Calculated properties

| Formula | Symmetry | Case | Method | Remark | Result | expt. |
|---|---|---|---|---|---|---|
| A15 Ta3Sb | - | - | HSE06 | - | atomic volume 18.2 Å³/atom | volume = 18.24 Å³/atom (diffraction) |
| Y3In2Ag | #164 | - | PET-OMAD-S (machine-learned potential) | - | VRH shear modulus G 13.59 GPa; E_Hill 37.94 GPa; highest zone-center phonon frequency of the computed cell 161.3 cm^-1; formation energy referenced to the Pm-3m phases of YAg and YIn 13.99 meV per atom; Poisson's ratio (Voigt–Reuss–Hill average) 0.396; polycrystalline P-wave velocity 3.417 km s⁻¹ | - |
| Na2PbSnCl6 | #146 | - | N12-SX | - | calculated energy band gap 4.36 eV | - |
| Ga3AlAs2Sb2 | #160 | - | LDA | - | atomic volume 25.1 Å³/atom | - |
| FeCu2Al4 | I4/mmm | - | PBEsol | without LO-TO splitting | ω_max(Γ) 386 cm^-1 | - |
| Ba4N2HCl | #166 | - | PBEsol | - | elastic stiffness coefficient c13 24.91 GPa; elastic stiffness coefficient c33 66.02 GPa; elastic stiffness coefficient c44 21.07 GPa; Poisson's ratio (Voigt–Reuss–Hill average) 0.285; polycrystalline P-wave velocity 3.620 km s⁻¹; shear sound speed (polycrystalline) 1.985 km s⁻¹ | - |
| ordered Ga0.25Al0.75N | #12 | biaxial ε∥ = -3%, (001) plane | PBEsol | - | atomic volume 8.2 Å³/atom | - |
| CrIr3 | #221 | biaxial ε∥ = -1.5%, (110) plane | PET-OMat-S (machine-learned potential) | - | lowest zone-centre optic mode frequency (negative when imaginary) 111.8 cm^-1 | - |
| Cs2AuCl | #166 | - | PBEsol | - | calculated Eg^dir 3.185 eV | - |
| Au2HgGeTe4 | #121 | uniaxial strain ∥ [100]: -1% | PBEsol | - | calculated energy band gap 0.00 eV | - |
| Ti7Au | #123 | - | LAK | doubtful: it includes the strain energy of another functional's geometry | E_form -0.04 eV atom⁻¹ | - |
| Cd3Zn2S4Se | #160 | uniaxial strain ∥ [11-20]: -1% | r2SCAN | - | lowest zone-centre optic mode frequency (negative when imaginary) 26.00 cm^-1 | - |